Simulation summary

[GAM] Fe6In2SbSn (P-6m2): net spin moment = 1.55 μB per atom
[DFT (LDA)] B2Ni5 (Cmmm), spins ferromagnetic: net spin moment = 0.08 μB per atom
[DFT (LDA)] Mn6STe5 (R3), +1.6% uniaxial strain along [11-20], other dimensions held: net spin moment = 0.00 μB per atom
[DFT (r2SCAN)] KO6VW (Ima2): net spin moment = 0.00 μB per atom
[vdW-DF-cx] D019 Co3Mo: net spin moment = 0.17 μB per atom
[DFT (r2SCAN)] h-iron(II,III) oxide (Cmcm), at 10 GPa (remark: not the ground state): net spin moment = 2.00 μB per atom [experiment: Fe3O4 (cubic inverse spinel, Fd-3m) at ambient pressure: saturation moment per atom 0.5814 μB]
[HISS] AuFePd4 (Pmmm), spins parallel: net spin moment = 0.71 μB per atom
[DFT-PBEsol] BaCaMn4As4 (Pm), +2% biaxial strain in the (001) plane: net spin moment = 0.02 μB per atom